First-principles data

crystal  symmetry  theory  remark  result  experimental value
Ca9Sb2As4O2  I4/m  r2SCAN+rVV10  -  volume 24.9 Å³/atom  -
BaMgGeO4  P63  HSE06  -  calculated band gap 5.16 eV  -
B2 zirconium cobalt  Pm-3m  PBEsol  -  bulk modulus 133 GPa  bulk modulus = 140 GPa (polycrystal, 296 K, ultrasonic)
Mn2AsP  R3m  r2SCAN  the magnetic order is undecided  largest atomic moment 3.69 μB; magnetisation 0.00 T; size of the spin polarisation at Fermi level 0.0 %; lead of parallel spins over the best other order -1 meV per magnetic atom  -